Simulation summary

Formula & Space group & System & Method & Calculated band gap [eV] & observed \\
\hline
Zr4TiCu & P4/mmm & - & HSE06 hybrid DFT & 0.0 & - \\
Fr2LuInI6 & Fm-3m & - & LDA (VWN) & 2.4 & - \\
Ga3BP4 & R3m & -2% uniaxial strain along [0001] & DD-r²SCANH & 1.5 & - \\
Ga4AlSb5 & Imm2 & +6.75% shear strain between [001] and [010] & B3PW91 & 0.7 & Al0.2Ga0.8Sb (alloy, F-43m): band gap = 0.94 eV (300 K, cast ingot, p-type 8.6e17 to 2.8e18 cm-3, optical) \\
BaZrF6 & Fm-3m & on the lattice of SrZrF6 & HSE06 hybrid DFT & 9.3 & - \\
B4P3Sb & P3m1 & uniaxial strain ε = +0.5% along [1-100] & DFT (PBEsol) & 0.0 & - \\
TaPtAl & F-43m & on the lattice of TaPtGa & WC & 0.6 & - \\
Mn3ReGa4Si4 & I4mm & - & HISS & 2.0 & - \\
GaTaO4 & Cmmm & ε = +3% along [010], all other strain components zero & HSE06 hybrid DFT & 3.7 & unstrained GaTaO4 (P2/c): band gap = 4.61 eV (powder, diffuse reflectance) \\
Re5Ga & Cmmm & under biaxial strain of +3% in the (100) plane & rev-vdW-DF2 & 0.0 & - \\
CaSn2Se3 & Immm & - & SG4 & 0.4 & - \\
InVSe2 & P-6m2 & - & HSE06 hybrid DFT & 0.0 & - \\
LaCuTe2 & P-421m & - & TPSS & 1.0 & - \\
Y2S2Se & Immm & - & optB88-vdW & 1.8 & - \\
Zn2SnSiAs4 & I-42m & - & AK13 & 0.8 & - \\
HgZnSn2As4 & I-4 & constrained to the HgZnSn2Sb4 lattice & rev-vdW-DF2 & 0.0 & - \\